Calculated properties

PBE0 predicts that LiAlI₄ (space group P4̄m2, no. 115) has a calculated smallest direct gap of 1.404 eV.
GLLB-SC predicts that Sn₃ZrS₄Se₄ (space group P3̄m1, no. 164) has a calculated band gap of 1.41 eV.
PBE+U gives K₂Mn₃Ge₅O₁₄ (space group P1̄, no. 2) a largest spin moment on one atom of 4.590 μB.
PBE+D3(BJ) predicts that 1T-TaSe₂ (ε_biax = -2.25% in the (0001) plane, all other strains zero) has a density of states within about 0.2 eV of the Fermi level of 0.444 states/eV per atom, a mean Fermi velocity of 6.462 10⁵ m/s, an energy relative to the unstrained cell of 12.97 meV/atom and a mean in-plane stress, positive in tension of -4.352 GPa.
LDA predicts that pyrite-type MgTe₂ (space group Pa3̄, no. 205) (-1.5% biaxial strain parallel to (111)) has a lowest optical phonon at the zone centre (negative if imaginary) of 52.70 cm⁻¹.
Measurements on BaTiO3 (Pm-3m) find a band gap of 3.41 eV (thermal gap from high-temperature equilibrium conductivity (above 600 C), conductivity minimum vs PO2). r2SCAN gives cubic BaTiO3 (space group Pm-3m) a calculated band gap of 2.15 eV.
r2SCAN gives LiAuSb (space group P4̄3m, no. 215) a volume of 22.3 Å³/atom.
r2SCAN gives calcite-type FeBO₃ (space group R3̄c, no. 167) (remark: not the ground state; doubtful) a calculated band gap of 0.73 eV.
r2SCAN gives Mg₂ZnO₃ (space group P3̄m1, no. 164) ([0001] axis strained uniaxially by -1%) a lowest optical phonon at the zone centre (negative if imaginary) of 146.6 cm⁻¹, a mean electronic relative permittivity of 3.450, a long-wavelength refractive index (mean over directions) of 1.857 and a birefringence (extraordinary less ordinary index) of -0.024.
PBEsol+U predicts that La₂NiVO₆ (space group P4/mmm, no. 123) has a density of states within about 0.2 eV of the Fermi level of 0.232 states/eV per atom, a spin polarisation near the Fermi level of 100 % and a largest spin moment on one atom of 1.632 μB.
PBE predicts that Cs₂O₆IBr (space group Cm, no. 8) (-1% biaxial strain parallel to (001)) has a calculated band gap of 3.05 eV.
r2SCAN predicts that Ta₂NbP₃ (space group Pmc2₁, no. 26) (remark: doubtful: it includes the strain energy of another functional's geometry) has a formation energy of -0.53 eV/atom.
r²SCAN+D3(BJ) gives NbTi₃Si₂Ge₂ (space group Pm, no. 6) (+3% biaxial strain parallel to (001)) (remark: doubtful: it includes the strain energy of another functional's geometry) an energy relative to the unstrained cell of 23.88 meV/atom.
PBE predicts that InGa3N4 (space group Cm) has an electron effective mass of 0.10 m_e.
In experiments on unstrained GaP (zinc blende, F-43m), the highest zone-centre phonon is 367 cm⁻¹ (Raman spectroscopy). PBE gives GaP (+2.4% biaxial strain parallel to (001)) (remark: without LO-TO splitting) a highest zone-center phonon of 332 cm-1.
When unstrained TiC (Fm-3m) is measured, the volume is 10.13 Å³/atom (diffraction). PBEsol predicts that TiC (space group P63/mmc) (-1% biaxial strain in the (10-10) plane) has a volume of 11.7 Å³/atom.
GFN1-xTB (tight binding) predicts that InGa₂Al₃P₆ (space group Cm, no. 8) ([001] axis strained uniaxially by -1.6%) has an energy relative to the unstrained cell of 1.143 meV/atom and a uniaxial stress, positive in tension of -1.006 GPa.
LDA gives WSeTe (space group P6̄m2, no. 187) a volume of 21.8 Å³/atom.
Tersoff (force field) predicts that Ge₃Si₂ (space group R3m, no. 160) has a volume of 21.5 Å³/atom.
In experiments on GaSb (F-43m), the bulk modulus is 56.4 GPa. PBE+D3 gives GaSb a bulk modulus of 48 GPa.
PET-OMat-S (machine-learned potential) gives HfMoN₂ (space group P6̄m2, no. 187) an elastic constant C44 of 118.1 GPa, a Poisson's ratio (Hill average) of 0.311, a longitudinal speed of sound in a polycrystal of 6.220 km/s, a transverse speed of sound in a polycrystal of 3.260 km/s and an elastic Debye temperature of 491.9 K.
When unstrained CdS (greenockite, P63mc) is measured, the band gap is 2.4 eV. HSE06@PBE gives wurtzite CdS ([0001] axis strained uniaxially by +2.4%) a calculated band gap of 2.04 eV.
PBE+D3(BJ) gives Sb₂Te₂S (space group R3m, no. 160) a hole mass (harmonic mean over directions) of 0.191 m_e.
PBE predicts that SrPbTi₂O₆ (space group I4mm, no. 107) has a lattice constant a of 5.533 Å, a lattice constant c of 8.402 Å, a density of 6.282 g/cm³ and a mean distance to the nearest neighbour of 2.028 Å.